Simulation summary

formula & space group & system & functional & result & experiment \\
\hline
9R-ZnS & - & neutral vacancy on the S sublattice (site 1 of 3), supercell size: 24 atoms & LDA & calculated widest gap near the Fermi level 1.589 eV; calculated gap between filled and empty levels 1.589 eV & undoped ZnS (β (cubic)): band gap 3.6 eV (direct) \\
CdS & R3m & N substituting for S (site 3 of 7), 4.76% N-doped & GGA-PBE & calculated widest gap near the Fermi level 0.808 eV; calculated gap between filled and empty levels 0.000 eV & undoped CdS (P63mc): band gap 2.5 eV (298 K) \\
ordered Ga₀.₅Al₁.₅BN₃ & Cm & - & LDA & calculated widest gap near the Fermi level 4.063 eV; calculated gap between filled and empty levels 4.063 eV & - \\
LaNbO₄ & I4₁/a & Sn substituting for Nb, 1-in-4 replacement & HSEsol & calculated widest gap near the Fermi level 5.093 eV; calculated gap between filled and empty levels 0.000 eV; net spin moment of the cell 1 μB; largest spin moment on one atom 0.139 μB & undoped LaNbO4 (monoclinic fergusonite, C2/c): band gap 4.35 eV (powder, UV-vis diffuse reflectance) \\